DFT results

Task: estimate the hybrid DFT (HSE06) result for HgIn2Se4 in P-42m.
Answer: cell volume per atom 30 Å3/atom
Experiment gives HgIn2Se4 (I-4) a volume of 28.00 Å³/atom (diffraction).

Task: estimate the TASK result for KC2O2 in C2/m (remark: doubtful).
Answer: CBM effective mass 4.79 mₑ